First-principles data

compound, symmetry, system, functional, remark, result, measured
monazite SmPO4, -, on the r2SCAN+D4 structure, r²SCAN, -, high-frequency relative permittivity 3.32, -
PbFeO(BO3), Pnma, -, BEEF-vdW, -, aggregate shear modulus 28.0 GPa; aggregate Young's modulus 70.7 GPa; Poisson's ratio (polycrystalline average) 0.262; C11 42.1 GPa; C12 22.9 GPa; C13 53.9 GPa, -
orthorhombic ScLaO3, -, -, vdW-DF-cx, -, V/N 13.1 Å3/atom, volume = 13.31 Å³/atom (diffraction)
rocksalt AgBr, -, -, optB86b-vdW, -, lattice parameter along the a axis 5.750 Å, "a = 5.77 Å (sodium chloride structure, 298 K)"
europium iron garnet (Fe5Eu3O12), -, -, revPBE, -, C33 194 GPa; C44 55.0 GPa; C66 55.0 GPa, C44 = 76.2 GPa (garnet)
A15 GaV3, No. 223, -, optB86b-vdW, -, longitudinal sound velocity 5.39 km/s; S-wave velocity VS 1.53 km/s; θ_Debye 218 K, "Debye temperature = 310 K (A15, calorimetric)"
monoclinic AuTeI, No. 14, -, revPBE, it relaxed far from the starting structure, V/N 51.2 Å3/atom, volume = 32.36 Å³/atom (diffraction)
rocksalt PbTe, No. 225, -, MS2, -, aggregate shear modulus 27.2 GPa; aggregate Young's modulus 67.6 GPa; Poisson's ratio (polycrystalline average) 0.241; C11 125 GPa; C12 2.7 GPa; C13 2.7 GPa, "shear modulus = 23.1 GPa, Young's modulus = 58 GPa, Poisson's ratio = 0.28 (300 K, from measured sound speeds, ultrasonic pulse-echo), C11 = 108 GPa (NaCl structure, single crystal, 298 K, ultrasonic), C12 = 7.68 GPa (302 K, ultrasonic pulse-echo)"
cubic Cr2HgSe4, No. 227, -, B3LYP, -, Cr spin magnetic moment ms 3.03 μB, "ordered moment = 3 μB (for Cr, 2 K, saturation magnetization per Cr ion)"
beta-GeS2, -, -, HSE06, -, computed Eg^dir 3.54 eV, -
hexagonal VB2, -, -, vdW-DF-cx, -, compression modulus 291 GPa, bulk modulus = 322 GPa
tarapacaite (CrK2O4), -, -, BLYP, it relaxed far from the starting structure, V/N 18.9 Å3/atom, volume = 16.84 Å³/atom (diffraction)